* ordered Mg0.25Cd0.5Zn0.25S (P3m1, No. 156), (0001) in-plane biaxial strain of +0.5%: PET-OMAD-S (machine-learned potential) energy relative to the unstrained structure 0.356 meV/atom, mean in-plane stress (negative in compression) 0.500 GPa
* ordered PtGe0.5Si0.5 (Pmn2_1, No. 31), (010) in-plane biaxial strain of -0.5%: DFT (PBEsol) computed energy gap 0.00 eV
* vacancy-ordered double perovskite Rb2TeCl6: PET-OMAD-S (machine-learned potential) atomic volume 29.6 Å3/atom; vs lab value: volume = 29.77 Å³/atom (diffraction)
* ZrSnS2Se2 (P3m1, No. 156), +2% uniaxial strain parallel to [1-100]: PBE+D3(BJ) atomic volume 23.8 Å3/atom